DFT results

Within r²SCAN, In3PAs2 in #44 (+1.6% biaxial strain parallel to (001)) is found to have a lattice constant a of 4.341 Å, a lattice constant b of 13.02 Å, a lattice constant c of 5.929 Å, a density of 5.205 g/cm³, a mean distance to the nearest neighbour of 2.601 Å and a shortest distance from P to its first shell of neighbours of 2.573 Å.
Pd3Sn4 in #12 was studied in r²SCAN, where its formation energy equals -0.43 eV per atom.
Within GGA-PBEsol, Cr8Ru in #139 (-3% biaxial strain parallel to (001)) is found to have a volume of 11.0 Å³ per atom.
Within LAK, Ti2CrRuN4 in P-6m2 is found to have a calculated band gap of 0.00 eV.
indium(III) nitride (+1.5% biaxial strain parallel to (0001)) was studied in r²SCAN, where its energy relative to the unstrained cell equals 5.288 meV/atom and its mean in-plane stress, positive in tension equals 3.728 GPa.
Within N12, ordered Cd0.5Zn0.5Te in #123 is found to have an elastic Debye temperature of 188.3 K.
Within AM05, AuZn5 in #216 is found to have a reflectance at 589 nm of 76.67 %, a refractive index at 589 nm of 3.133, a refractive index at 193 nm of 0.648 and an extinction coefficient at 193 nm of 1.852.
Within HSE, Sc6C in P-31m is found to have a lowest optical phonon at the zone centre (negative if imaginary) of 113.8 cm⁻¹.
Within vdW-DF3-opt1, Bi2SbTe3 in #164 (ε_[0001] = -1.5%, uniaxial) is found to have an energy relative to the unstrained cell of 0.957 meV/atom and a uniaxial stress, positive in tension of -0.541 GPa.
Within r²SCAN, NiPtGe2 in #11 is found to have a volume of 14.6 Å³ per atom.
Within rev-vdW-DF2, carbon tetraiodide in #121 (ε_[110] = -1.6%, uniaxial) is found to have a volume of 35.5 Å³ per atom.
Within LDA, D03-ordered triiron aluminide (-1% biaxial strain parallel to (111)) (remark: doubtful) is found to have a magnetocrystalline anisotropy (positive for an easy axis) of -0.006 meV/atom, a magnetocrystalline anisotropy per volume (positive for an easy axis) of -0.092 MJ/m³, an orbital moment of the most magnetic element of 0.017 μB, an energy relative to the unstrained cell of 3.303 meV/atom and a mean in-plane stress, positive in tension of -5.521 GPa. Experimentally, unstrained Fe3Al (Fm-3m) has a magnetic anisotropy constant of -0.008 MJ/m³ (298 K, annealed, fully ordered, 13.9 wt% Al).
CoIrNi4Zn2C2 in #139 was studied in r²SCAN, where its density equals 9.812 g/cm³, its mean distance to the nearest neighbour equals 2.032 Å, its lattice constant a equals 5.339 Å, its lattice constant c equals 7.607 Å and its mean distance from the Ir site to its 2 nearest neighbours equals 1.993 Å.
Within MACE-MPA-0 (machine-learned potential), VMoAlGe3 in #8 is found to have a lowest optical phonon at the zone centre (negative if imaginary) of 82.86 cm⁻¹.
SrPdCu4 in #187 (-1.5% biaxial strain parallel to (0001)) was studied in r²SCAN, where its calculated band gap equals 0.00 eV.
Within GGA-PBEsol, MgZn7Te8 in I-42m is found to have a volume of 28.6 Å³ per atom.
ordered Sn1.5Si1.5N4 in #5 was studied in GGA-PBEsol (remark: doubtful: two programs disagree under PBEsol), where its formation energy equals -0.44 eV per atom.
Within rigid-ion Morse (force field), LiNbO3-type zinc metagermanate in #161 (-0.8% biaxial strain parallel to (11-20)) is found to have an energy relative to the unstrained cell of 1.748 meV/atom and a mean in-plane stress, positive in tension of -3.720 GPa.
KAcFeH6 in #156 was studied in PET-OMat-S (machine-learned potential), where its formation energy equals -0.33 eV per atom.
GaSe2 in #1 (ε_[100] = +0.8%, uniaxial) was studied in r²SCAN, where its calculated smallest direct gap equals 1.062 eV.
Within MACE-MPA-0 (machine-learned potential), rutile vanadium dioxide in #136 is found to have a volume of 10.3 Å³ per atom. In the lab, VO2 (P42/mnm) shows a volume of 9.77 Å³/atom (diffraction).
Within HSE, Pu in Fddd (+3.6% biaxial strain in the (010) plane) is found to have a volume of 17.7 Å³ per atom. In experiments on unstrained Pu (P21/m), the volume is 20.03 Å³/atom (diffraction).
Within LDA, manganese(II) carbonate in #13 (up-up-down magnetic order) is found to have a largest spin moment on one atom of 4.084 μB and an energy relative to the parallel start of -26.05 meV per Mn atom. In experiments on MnCO3 (calcite, R-3c), the ordered moment is 5 μB (for Mn).
NbPdSi in Pnma was studied in r2SCAN+SOC, where its density of states within about 0.4 eV of the Fermi level equals 0.528 states/eV per atom.
Within N12-SX, a nanosheet of ordered GeSe0.5Te0.5 (-1.5% in-plane biaxial strain) (remark: doubtful: it relaxed to a cell whose proportions differ from the given one's by over 8%) is found to have a calculated smallest direct gap of 1.148 eV, an energy relative to the unstrained cell of 3.836 meV/atom and a mean in-plane stress, positive in tension of -0.768 N/m.
Within r²SCAN, Co3NiAl2 in #8 (+0.8% biaxial strain parallel to (100)) is found to have a density of states within about 0.2 eV of the Fermi level of 0.628 states/eV per atom, a spin polarisation near the Fermi level of -43.77 %, a largest spin moment on one atom of 1.654 μB, an energy relative to the unstrained cell of 0.311 meV/atom and a mean in-plane stress, positive in tension of 0.542 GPa.
HfMoSn2Se8 in #12 (-0.75% biaxial strain parallel to (010)) was studied in r2SCAN+rVV10, where its density of states within about 0.4 eV of the Fermi level equals 0.371 states/eV per atom, its spin polarisation near the Fermi level equals 42.05 %, its largest spin moment on one atom equals 1.715 μB, its energy relative to the unstrained cell equals 0.754 meV/atom and its mean in-plane stress, positive in tension equals -0.605 GPa.
C17H15NO4 in #1 (-2% biaxial strain parallel to (001)) was studied in rVV10, where its energy relative to the unstrained cell equals 0.229 meV/atom and its mean in-plane stress, positive in tension equals -0.270 GPa.
Within GGA-PBEsol, LiB in P63/mmc (on the lattice of RhB) is found to have a calculated band gap of 0.00 eV.
Within r²SCAN, AgIn8Bi2 in #12 ((100) in-plane biaxial strain of -3.6%, no out-of-plane cell relaxation) is found to have a density of states within about 0.4 eV of the Fermi level of 0.417 states/eV per atom.
Within GGA-PBEsol, ScInBr6 in #225 (remark: without LO-TO splitting) is found to have a highest zone-center phonon frequency of 213 cm⁻¹.
Within GGA-PBEsol, V3Se4 in #2 (ε_[100] = +1.5%, uniaxial) is found to have a lattice constant a of 3.309 Å, a lattice constant b of 6.059 Å, a lattice constant c of 6.849 Å, a density of 6.477 g/cm³, a mean distance to the nearest neighbour of 2.460 Å and a shortest distance from Se to its first shell of neighbours of 2.414 Å.